First-principles data

Calculations on Fe4Co2PtNi3 [Amm2, orthorhombic] with PBEsol yield a total magnetic moment per atom of 1.57 μ_B/atom.
Calculations on Cd3MnS3Se [Amm2] (+2% biaxial strain in the (001) plane) with TASK yield a total magnetic moment per atom of 0.62 μ_B/atom.
With HSE06, we obtain for Mg2GdAg [I4/mmm, tetragonal] (under 3 GPa) a total magnetic moment per atom of 0.00 μ_B/atom.
With PBEsol, we obtain for Zr3Fe2Ni [I4/mmm, tetragonal] a total magnetic moment per atom of 0.01 μ_B/atom.
With HSE06, we obtain for MoTlO4 [Cmmm, orthorhombic] a total magnetic moment per atom of 0.17 μ_B/atom.
Calculations on Ti2TaV3C4 [P-3m1, trigonal] (under 16 GPa) with HISS (remark: doubtful: the cell isn't fully relaxed) yield a total magnetic moment per atom of 0.29 μ_B/atom.
With HSE06, we obtain for LaGdNi4Ga2 [P-6m2] (at 4 GPa) a total magnetic moment per atom of 0.91 μ_B/atom.
With PBEsol, we obtain for CuFeBr2I2 [P1] (+2% biaxial strain in the (001) plane) a total magnetic moment per atom of 0.00 μ_B/atom.
Calculations on MnPd3Au4 [Immm, orthorhombic] with r²SCAN yield a total magnetic moment per atom of 0.60 μ_B/atom.
With PBEsol, we obtain for MnCoNi6 [Pmm2, orthorhombic] (ε_[001] = -0.75%, uniaxial) a total magnetic moment per atom of 1.05 μ_B/atom.
Calculations on BaSrFe2O6 [P4/mmm] with PBEsol yield a total magnetic moment per atom of 0.72 μ_B/atom.
With PBEsol, we obtain for Fe2Ir3 [C2/m, monoclinic] (↑↑ spin arrangement) a total magnetic moment per atom of 0.94 μ_B/atom.
Calculations on TiFe4Ir [F-43m, cubic] (ε_[001] = +2.4%, uniaxial) with PBEsol yield a total magnetic moment per atom of 1.15 μ_B/atom.
Calculations on Heusler FeCo2Ge with EV93 yield a total magnetic moment per atom of 1.44 μ_B/atom. When it is measured, the saturation moment per atom is 1.385 μB (full-Heusler).
Calculations on Zr2CrMnCo2 [Cmcm, orthorhombic] (+3% (100) biaxial strain, out-of-plane dimension fixed) with PBEsol (remark: doubtful) yield a total magnetic moment per atom of 0.12 μ_B/atom.
With rev-vdW-DF2, we obtain for CoNiCl6 [P-31m, trigonal] (ε_[0001] = +1%, uniaxial) a total magnetic moment per atom of 0.12 μ_B/atom.
Calculations on Fe5Pb [P4/mmm, tetragonal] (spin-polarized, FM) with WC yield a total magnetic moment per atom of 2.02 μ_B/atom.
With PBEsol, we obtain for USb [Pm-3m, cubic] a total magnetic moment per atom of 1.38 μ_B/atom.
With vdW-DF2, we obtain for Ba2IrO4 [P4/mmm, tetragonal] a total magnetic moment per atom of 0.00 μ_B/atom.
Calculations on Ag2CoSnS4 [I-4] (-1% biaxial strain in the (001) plane) with PBEsol yield a total magnetic moment per atom of 0.00 μ_B/atom.
With HSEsol, we obtain for Co2Ag3Al3 [P4/mmm, tetragonal] a total magnetic moment per atom of 0.34 μ_B/atom.
With HSE06, we obtain for CrAs2Se6 [R3, rhombohedral] (+2.4% (0001) biaxial strain, out-of-plane dimension fixed) a total magnetic moment per atom of 0.22 μ_B/atom.
Calculations on Co3PtAl2 [Cm, monoclinic] with AM05 yield a total magnetic moment per atom of 0.37 μ_B/atom.
Calculations on PuSi [Fm-3m, cubic] with HISS (remark: not the ground state) yield a total magnetic moment per atom of 2.86 μ_B/atom. Experiment gives PuSi (Pnma) a saturation moment per atom of 0.165 μB (saturation magnetisation).
With TASK, we obtain for CrPt2Cd [P4/mmm, tetragonal] a total magnetic moment per atom of 0.00 μ_B/atom.
Calculations on Gd2MoO2 [I4/mmm, tetragonal] (+2% strain along [001], no Poisson relaxation) with HSE06 yield a total magnetic moment per atom of 3.61 μ_B/atom.
With r²SCAN+rVV10, we obtain for Fe4B3 [C2/c, monoclinic] a total magnetic moment per atom of 1.14 μ_B/atom.
Calculations on BaMnWO6 [P312, trigonal] with WC yield a total magnetic moment per atom of 0.33 μ_B/atom.
With OFR2, we obtain for BaIrPtO6 [P312] a total magnetic moment per atom of 0.30 μ_B/atom.
Calculations on Fe3Co [Immm] (+4.5% biaxial strain in the (010) plane, other dimensions held) with BEEF-vdW yield a total magnetic moment per atom of 2.42 μ_B/atom. In the lab, unstrained Fe3Co (phase not stated) shows a saturation moment per atom of 2.5 μB (approximate peak value of Fe-Co alloys near this composition).
Calculations on Zr2FeAl3 [R-3m] (spins parallel) with r²SCAN yield a total magnetic moment per atom of 0.27 μ_B/atom.
With LDA (VWN), we obtain for GdBi2O4Cl [P4/mmm, tetragonal] (-3% (001) biaxial strain) a total magnetic moment per atom of 0.88 μ_B/atom.